When monoclinic AgAuPt2 in P2/m is calculated with PBEsol, the average volume per atom is 15.8 Å³/atom.
We ran rVV10 on NaCl-type LaO and found that its average volume per atom is 17.6 Å³/atom.
We ran optB86b-vdW on tetragonal Ge2Nb2ScY in P4mm and found that its average volume per atom is 19.8 Å³/atom.
When InAu2Sb in Pm (+0.75% uniaxial strain along [010]) is calculated with HSE06 (remark: doubtful: it relaxed to a cell whose proportions differ from the given one's by over 8%), the average volume per atom is 22.0 Å³/atom.
We ran r2SCAN+rVV10 on hexagonal diamond Si and found that its average volume per atom is 20.0 Å³/atom. Measurements on Si (Fd-3m) find a volume of 20.02 Å³/atom (diffraction).
We ran MS-B86bl on cubic RhRuScZr in F-43m and found that its average volume per atom is 17.0 Å³/atom.
We ran HSE06 on tetragonal Au2InY3 in P4/mmm ((100) biaxial strain, ε = -1%) and found that its average volume per atom is 24.1 Å³/atom.
We ran PET-OMAD-S (machine-learned potential) on SiO2 in I-4 and found that its average volume per atom is 16.3 Å³/atom. In experiments on SiO2 (P3221), the volume is 12.56 Å³/atom (298 K, diffraction).
When Au3Al in P-6m2 is calculated with PBEsol, the average volume per atom is 16.7 Å³/atom.
We ran GFN1-xTB (tight binding) on cubic CTi (+2% uniaxial strain parallel to [111]) and found that its average volume per atom is 9.9 Å³/atom. Experimentally, unstrained CTi (Fm-3m) has a volume of 10.13 Å³/atom (diffraction).
When orthorhombic ordered BaSn0.5Ge0.5 in Amm2 ((001) biaxial strain, ε = +2.25%) is calculated with HSEsol, the average volume per atom is 36.2 Å³/atom.
When BN in Fmm2 is calculated with vdW-DF3-opt2, the average volume per atom is 8.9 Å³/atom. In the lab, BN (F-43m) shows a volume of 5.91 Å³/atom (diffraction).
When tetragonal MoTa3 in P4/nmm is calculated with HSE12+SOC, the average volume per atom is 17.3 Å³/atom.
We ran HSE06 on monoclinic AlGa3N3P in Pm (+0.8% uniaxial strain parallel to [100]) and found that its average volume per atom is 13.1 Å³/atom.
We ran MS1 on tetragonal Br2Cl2PbSr in P-4m2 and found that its average volume per atom is 32.1 Å³/atom.
We ran PBEsol on monoclinic AlIn2O6Sc in C2/m and found that its average volume per atom is 11.0 Å³/atom.